| Compound | Symmetry | Theory | Result | observed |
|---|---|---|---|---|
| CsYTe3O8 | R-3 | rVV10 | unit-cell parameter a 7.429 Å; cell length c 29.245 Å | a = 7.377, c = 28.933 Å (298 K, diffraction) |
| orthorhombic FeTmO3 | No. 62 | DFT (PBEsol) | unit-cell parameter a 5.562 Å; unit cell dimension b 7.458 Å; cell length c 5.135 Å | a = 5.576, b = 7.584, c = 5.251 Å (diffraction, on the paper's own axes) |
| triclinic AgPdI3O9 | No. 2 | r²SCAN+rVV10 | unit-cell parameter a 7.157 Å; unit cell dimension b 7.958 Å; cell length c 8.523 Å; unit-cell parameter α 63.34 °; β 76.09 °; lattice angle γ 82.31 ° | - |
| monoclinic In2BaO4 | No. 14 | revPBE | unit-cell parameter a 10.644 Å; unit cell dimension b 5.958 Å; cell length c 14.792 Å; β 110.34 ° | - |
| tetragonal TlS | I4/mcm | SCAN | unit-cell parameter a 7.843 Å; cell length c 6.877 Å | a = 7.77, c = 6.79 Å (TlSe type, normal conditions) |
| zinc-blende BN | - | r²SCAN0 | unit-cell parameter a 3.590 Å | a = 3.615 Å (zinc blende, high-pressure form) |
| A15 AuNb3 | - | revPBE+D3 | unit-cell parameter a 5.140 Å | a = 5.21 Å (A15) |
| orthorhombic HgTlCl3 | No. 62 | r2SCAN meta-GGA | unit-cell parameter a 9.260 Å; unit cell dimension b 4.381 Å; cell length c 14.069 Å | a = 9.16, b = 4.355, c = 14.04 Å (powder X-ray diffraction, on the paper's own axes) |
| monoclinic NaSb | No. 14 | PBE+D3 | unit-cell parameter a 6.598 Å; unit cell dimension b 6.283 Å; cell length c 12.143 Å; β 116.70 ° | a = 6.8, b = 6.34, c = 12.48 Å (experimental cell quoted from Crystal Structures 1, on the paper's own axes) |
| α-Li3N | - | vdW-DF2 | unit-cell parameter a 3.648 Å; cell length c 3.876 Å | a = 3.648, c = 3.875 Å (293 K, powder X-ray diffraction) |
| wurtzite BeO | - | HSE06 hybrid DFT | unit-cell parameter a 2.686 Å; cell length c 4.359 Å | a = 2.7, c = 4.384 Å (hexagonal) |
| CuSO4 | Pnma | revTPSS | unit-cell parameter a 8.386 Å; unit cell dimension b 6.732 Å; cell length c 4.953 Å | a = 8.409, b = 6.709, c = 4.833 Å (diffraction, on the paper's own axes) |
| tetragonal Pb2RbBr5 | No. 140 | HSE06 hybrid DFT | unit-cell parameter a 8.510 Å; cell length c 15.258 Å | a = 8.445, c = 14.593 Å (tetragonal (NH4)Pb2Br5 type, 300 K, synchrotron X-ray powder diffraction) |
| L21 InMnNi2 | - | optB86b-vdW | unit-cell parameter a 6.005 Å | a = 6.071 Å (X-ray diffraction) |
| perovskite CoRbF3 | - | r²SCAN0 | unit-cell parameter a 4.099 Å | a = 4.138 Å (cubic perovskite, 298 K) |
| cubic InLi | No. 227 | revPBE | unit-cell parameter a 6.981 Å | a = 6.793 Å (NaTl type, 300 K) |
| α-TeO2 | No. 92 | DFT (PBEsol) | unit-cell parameter a 4.831 Å; cell length c 7.461 Å | a = 4.81, c = 7.613 Å (paratellurite, tetragonal) |
| AuCl3 | P21/c | HSEsol | unit-cell parameter a 6.828 Å; unit cell dimension b 11.162 Å; cell length c 6.624 Å; β 114.85 ° | a = 6.57, b = 11.04, c = 6.44 Å (X-ray cell quoted from Acta Cryst. 11, on the paper's own axes) |
| L12 CrPt3 | Pm-3m | DFT (PBE) | unit-cell parameter a 3.915 Å | a = 3.873 Å (diffraction) |
| NaCl-type LiH | - | revPBE | unit-cell parameter a 4.062 Å | a = 4.085 Å (rock salt, X-ray diffraction) |
| Ni4B3 | Pnma | DFT (PBEsol) | unit-cell parameter a 11.802 Å; unit cell dimension b 2.981 Å; cell length c 6.489 Å | a = 11.954, b = 2.982, c = 6.568 Å (diffraction, on the paper's own axes) |
| half-Heusler NiDySb | - | vdW-DF3-opt2 | unit-cell parameter a 6.299 Å | a = 6.308 Å (diffraction) |
| tetragonal AuHf2 | No. 139 | optB88-vdW | unit-cell parameter a 3.240 Å; cell length c 11.638 Å | a = 3.231, c = 11.606 Å (C11b) |
| half-Heusler CoHfSb | - | LAK | unit-cell parameter a 6.109 Å | a = 6.038 Å |